Within PBEsol, Al₃GaBAs₅ [R3m] (+0.75% biaxial strain in the (0001) plane) is found to have a theoretical minimum direct band gap of 0.204 eV.

Within DD-RSH-CAM, ZnMg₃O₄ [Pmmm] (-3% uniaxial strain along [010], other dimensions held) is found to have a theoretical minimum direct band gap of 7.458 eV.

NiHfSrAs₂ [I4̄m2] (on the lattice of SrTiNiAs2) was studied in HSE06 (remark: doubtful), where its theoretical minimum direct band gap equals 0.540 eV.

Experimentally, Sc2S3 (Fddd) has a band gap of 2.78 eV. Within HSE06, scandium(III) sulfide (Sc₂S₃) [R3̄c] is found to have a theoretical minimum direct band gap of 2.818 eV.

BaHgS2 [R-3m] was studied in HSE06, where its theoretical minimum direct band gap equals 3.994 eV.

In experiments on Al2GaN3 (alloy, P63mc), the band gap is 4.87 eV (film, optical transmittance and reflectance). Al₂GaN₃ [P3m1] (+2% biaxial strain in the (0001) plane) was studied in HSE06, where its theoretical minimum direct band gap equals 4.152 eV.

Experiment gives CuAlCl4 (P-42c) an optical gap of 4.3 eV (powder, diffuse reflectance edge). Within PBE0, cuprous aluminum tetrachloride (CuAlCl₄) [I4̄] is found to have a theoretical minimum direct band gap of 5.424 eV.

Within PBEsol, AlGaB₂N₄ [R3m] (at 3 GPa) is found to have a theoretical minimum direct band gap of 3.566 eV.